First-principles data

Q: What does r2SCAN+D3(BJ) give for calcium tin nitride (CaSn2N2) (R-3m)?
A: The volume is 18.1 Å³ per atom.

Q: What does r2SCAN give for Cd3PbSe3Te (Pmm2)?
A: The longest distance from Se to its first shell of neighbours is 2.988 Å.

Q: What does MACE-MPA-0 (machine-learned potential) give for LaY3Ag2 intermetallic (P4/mmm) (remark: without LO-TO splitting)?
A: The highest zone-center phonon frequency is 117 cm⁻¹.

Task: estimate the r2SCAN0 result for GeSi7 (Cm).
Answer: theoretical band gap 1.86 eV

Measurements on Mg0.5Zn0.5O (alloy, P63mc) find a band gap of 4.5 eV (film).
Q: What does HSE06 give for ordered Mg0.5Zn0.5O (P-4m2)?
A: The theoretical smallest direct gap is 3.684 eV.

Task: estimate the LDA result for cesium lithium gold fluoride (Cs2LiAuF6) (I4/mmm) (under +6.75% shear between [110] and [001]).
Answer: theoretical band gap 1.30 eV

Task: estimate the RS-DDH result for SiSSe (C2/m) (at a pressure of 3 GPa).
Answer: theoretical smallest direct gap 3.895 eV

Task: estimate the PBEsol result for BiInSe2 (R-3m).
Answer: bulk modulus 43 GPa

Task: estimate the r2SCAN result for KInO2 (P63/mmc) (+1% biaxial strain in the (11-20) plane) (remark: without LO-TO splitting).
Answer: highest zone-center phonon frequency 510 cm⁻¹

Q: What does vdW-DF2 give for YMn2Zn intermetallic (R3m)?
A: The net magnetic moment is 0.00 μB per atom.

Task: estimate the r2SCAN+D3(BJ)-ATM+SOC result for TaW2Mo (Immm).
Answer: volume 16.2 Å³ per atom

Task: estimate the PBEsol result for magnesium palladium antimonide (Mg2Pd3Sb) (P-3m1).
Answer: density of states within about 0.2 eV of the Fermi level 0.372 states/eV per atom, shear modulus (Hill average) 37.45 GPa, Young's modulus (Hill average) 101.5 GPa, elastic constant C11 185.2 GPa, elastic constant C12 86.54 GPa and elastic constant C13 75.06 GPa